Calculated properties

Compound & Space group & Case & experiment & Functional & Cell volume per atom [A^3/atom] \\
\hline
HfTi6N7 & C2/m, #12 & - & - & r2SCAN meta-GGA & 9.9 \\
CoNiCuAl3 & Cmcm & - & - & r2SCAN meta-GGA & 12.2 \\
Sb2STe2 & Cm & - & - & r2SCAN+D3(BJ) & 30.8 \\
ordered In0.75Ga0.25Se & P3m1, #156 & -0.5% strain applied along the [0001] axis & - & DFT-LDA & 27.1 \\
GeScInSe4 & I-4m2, #119 & -2% strain applied along the [001] axis & - & DFT (PBEsol) & 23.1 \\
Ca2ZrSnO6 & R3m & - & - & DFT (PBEsol) & 13.6 \\
InGaPSb & P3m1, #156 & under biaxial strain of +2.4% in the (0001) plane & - & PBE+D3(BJ) & 28.1 \\
PtNi3 & Pmmm & +1.6% uniaxial strain along [010] & - & WC & 11.8 \\
Ta2O5 & Pmmn, #59 & under biaxial strain of -2.25% in the (100) plane & unstrained Ta2O5 (Pmmm): volume = 12.73 Å³/atom (diffraction) & DFT (PBE) & 13.8 \\
HfSiC2 & P63mc, #186 & - & - & DFT (PBEsol) & 13.0 \\
TaNbO5 & Pm, #6 & under biaxial strain of +2% in the (001) plane & - & DFT (PBEsol) & 14.2 \\
Pd5B & I4/mmm, #139 & +1.2% strain applied along the [110] axis & - & DFT (PBE) & 14.3 \\
CoNiAl & P3m1 & - & - & MACE-MPA-0 (machine-learned potential) & 11.9 \\
Li12Ga4SO11 & Amm2, #38 & - & - & r2SCAN+rVV10 & 10.6 \\
B1 AgF & - & +2.4% strain applied along the [001] axis & unstrained AgF (Fm-3m): volume = 14.89 Å³/atom (diffraction) & DFT-LDA & 13.8 \\
Mn2NiSi & I-4m2, #119 & - & - & PET-OMat-S (machine-learned potential) & 11.4 \\
Co2Pd2Mn & R3m & +2.4% biaxial strain in the (0001) plane & - & PET-OMat-S (machine-learned potential) & 13.8 \\
Ba4PbO5 & I4/mmm & - & - & WC & 20.1 \\
Fe2RhCo & Fm-3m & - & - & SevenNet-0 (machine-learned potential) & 12.9 \\
YSc2In2N5 & R3m, #160 & - & - & PET-OMAD-S (machine-learned potential) & 12.3 \\
Pb3S2Te & Cmcm, #63 & - & - & DFT-LDA & 27.6 \\
GaBNAs & P3m1, #156 & P = 1.5 GPa & - & DFT-LDA & 13.2 \\
HfNbP2 & P-6m2, #187 & - & - & DFT (PBEsol) & 16.7 \\
β-LiAg & Pm-3m, #221 & - & volume = 15.90 Å³/atom (diffraction) & PET-OMat-S (machine-learned potential) & 16.1 \\
ZnO & F-43m, #216 & - & ZnO (P63mc): volume = 11.90 Å³/atom (298 K, diffraction) & BLYP & 12.8 \\
Li2SbNbO6 & R3 & - & - & MACE-MPA-0 (machine-learned potential) & 11.8 \\
TiSiC2 & P3m1, #156 & - & - & DFT (PBE) & 11.8 \\
TiYO3 & P3m1 & at 10 GPa & TiYO3 (Pnma) at ambient pressure: volume = 11.55 Å³/atom (293 K, diffraction) & DFT (PBE) & 11.3 \\
RuPdZnPb & P4mm & +0.8% biaxial strain in the (001) plane & - & DFT (PBE) & 17.3 \\
BiSb3Te6 & R3m, #160 & -2.4% strain applied along the [1-100] axis & - & PET-OMat-S+D3(BJ) (machine-learned potential) & 32.2 \\
B11 TiAg & - & +2.25% strain applied along the [001] axis & unstrained TiAg (P4/mmm): volume = 17.17 Å³/atom (diffraction) & PET-MAD-S 1.6 (machine-learned potential) & 17.3 \\
MnFe2Ni9 & P4/mmm, #123 & under biaxial strain of -0.8% in the (001) plane & - & PET-OMat-S (machine-learned potential) & 11.0 \\